First-principles data

We ran r²SCAN on NpCs2I6 (space group Fm-3m) (remark: doubtful; without LO-TO splitting) and found that its highest zone-center phonon is 148 cm-1.

When Cs2PoI6 (space group Fm-3m) (+1.5% biaxial strain in the (110) plane) is calculated with optB88-vdW, the volume is 48.7 Å³/atom. Experiment gives unstrained Cs2PoI6 (Fm-3m) a volume of 45.52 Å³/atom (diffraction).